SevenNet-0 (machine-learned potential) predicts that AlIn<sub>5</sub>As<sub>6</sub> [R3] has a single-crystal elastic constant C44 of 18.50 GPa, a polycrystalline Poisson's ratio ν (Hill average) of 0.314, a theoretical Vickers hardness (H<sub>v</sub>, empirical model) of 2.960 GPa, a polycrystalline longitudinal sound velocity of 3.763 km/s, an isotropic aggregate V<sub>S</sub> of 1.961 km/s and a Debye characteristic temperature from elastic data of 213.8 K. HSE12s predicts that Hf<sub>2</sub>N [R-3m] has a calculated bandgap energy of 0.00 eV. HISS+SOC gives Rh<sub>2</sub>ZrSc [P4/mmm] a V/N of 17.1 Å3/atom. MACE-MPA-0 (machine-learned potential) gives Ga<sub>3</sub>IrLa [I4mm] a V/N of 20.4 Å3/atom. PBE0-1/3+SOC predicts that AuCsF<sub>6</sub> [R-3m] (ε<sub>biax</sub> = +0.5% in the (0001) plane) has a calculated bandgap energy of 6.46 eV. DFT (r2SCAN) predicts that Sc2S [P4/nmm] has a V/N of 20.5 Å3/atom. hybrid DFT (HSE06) predicts that Sc3Pt2Zn [P4/mmm] has a lowest zone-centre optic mode frequency (negative when imaginary) of 71.48 1/cm. hybrid DFT (HSE06) gives Sn<sub>2</sub>BaO<sub>3</sub> [Imma] a calculated smallest valence-to-conduction band gap at the same k-point of 1.489 eV. DFT (r2SCAN) predicts that In3Ga2AlP6 [P3m1] has a calculated density of 4.190 g/cm³, an average nearest-neighbour interatomic distance of 2.433 Å, a cell parameter a of 4.005 Å, a unit-cell edge length c of 19.88 Å and a P-site bond length averaged over the 4 nearest neighbours of 2.465 Å. hybrid DFT (HSE06) gives Ti<sub>3</sub>O [Cmmm] a lowest zone-centre optic mode frequency (negative when imaginary) of 171.7 1/cm. optB88-vdW predicts that CaMgAgY [F-43m] (+3.6% uniaxial strain along [110]) (remark: without LO-TO splitting) has a highest Γ-point phonon frequency of 238 1/cm. DFT (r2SCAN) gives InAlSc<sub>2</sub>YN<sub>5</sub> [Cm] an electron effective mass of 0.44 mₑ. PBEsol+SOC gives Au<sub>5</sub>Ag<sub>3</sub>V<sub>2</sub> [Amm2] a largest local spin magnetic moment μ<sub>spin</sub> of 1.400 μ_B and a maximum absolute site-resolved orbital moment m<sub>orb</sub> of 0.011 μ_B. PET-MAD-S 1.6 (machine-learned potential) gives In<sub>3</sub>PdIrTi<sub>3</sub> [P-6] a lowest zone-centre optic mode frequency (negative when imaginary) of 77.94 1/cm. DFT-PBEsol predicts that SrLaYAg [P4mm] has a density of states within about 0.2 eV of the Fermi energy of 1.173 states/eV per atom, a mean magnitude of the group velocity on the Fermi surface of 2.664 10⁵ m/s, a polycrystalline shear modulus in the Voigt-Reuss-Hill approximation of 16.83 GPa, a Hill Young's modulus E<sub>H</sub> of 42.85 GPa, a single-crystal elastic constant C11 of 59.88 GPa and a single-crystal elastic constant C12 of 14.18 GPa. AM05 gives RhPt [P-6m2] a density of states within about 0.2 eV of the Fermi energy of 2.038 states/eV per atom, a mean magnitude of the group velocity on the Fermi surface of 3.035 10⁵ m/s, a polarization-averaged intraband plasma energy of 7.465 eV, a basal-plane Drude plasma energy ħω_p of 7.315 eV, an ω<sub>p</sub> ∥ c of 7.755 eV and a (ρλ)_avg over directions of 3.921 10⁻¹⁶ Ω m². PET-OMAD-S (machine-learned potential) gives MoNbPd4 [Pmmm] a B<sub>0</sub> of 225 GPa. r2SCAN+rVV10 predicts that BN [Fmm2] (sheared by +1.8% between the [001] and [010] axes) (remark: without LO-TO splitting) has a highest Γ-point phonon frequency of 1373 1/cm. As measured, unstrained BN (hexagonal, P63/mmc) has a highest zone-centre phonon of 1370 cm⁻¹ (Lorentz oscillator parameters from literature infrared data). DFT (LDA) gives CuInSn [F-43m] a lowest zone-centre optic mode frequency (negative when imaginary) of 125.9 1/cm. DFT (LDA) gives 10H-ZnS [P6<sub>3</sub>mc] (ε<sub>biax</sub> = -2.4% in the (0001) plane) a calculated smallest valence-to-conduction band gap at the same k-point of 2.078 eV. Measurements on unstrained ZnS (zinc blende, F-43m) find a band gap of 3.68 eV (direct, bulk). PBEsol on HSE06 bands with spin–orbit coupling gives TiSrN<sub>2</sub> [P4/nmm] an electron mobility averaged over all directions at room temperature of 142.9 cm²/(V s), a basal-plane component of the electron mobility tensor at room temperature of 214.3 cm²/(V s), a c-axis component of the electron mobility tensor at room temperature of 0.033 cm²/(V s), a 300 K hole mobility μ<sub>p</sub>, avg. over crystal directions of 75.30 cm²/(V s), a basal-plane μ<sub>p</sub> at room temperature of 97.23 cm²/(V s) and a hole drift mobility μ<sub>p</sub> (∥ c, T = 300 K) of 31.45 cm²/(V s). EAM (force field) predicts that Al<sub>3</sub>NiCo<sub>2</sub> [P4/mmm] (remark: without LO-TO splitting) has a highest Γ-point phonon frequency of 298 1/cm. DFT (r2SCAN) gives ordered In<sub>0.5</sub>Ga<sub>0.25</sub>Al<sub>0.25</sub>P [R3m] a calculated bandgap energy of 1.34 eV. When In0.5Ga0.25Al0.25P (alloy, F-43m) is measured, the band gap is 2.25 eV (disordered alloy, at direct-indirect crossover composition). vdW-DF-cx gives Ti<sub>2</sub>Si [P4/nmm] a density of states within about 0.2 eV of the Fermi energy of 0.910 states/eV per atom.